Simulation summary

MgCoF6 in P-31c
functional: HSE06
theoretical min. direct gap: 3.54 eV

V2O3 in P1
functional: HSE06
theoretical min. direct gap: 2.54 eV
experiment: V2O3 (monoclinic, antiferromagnetic insulator, C2/c): band gap 0.75 eV (single crystal, optical conductivity)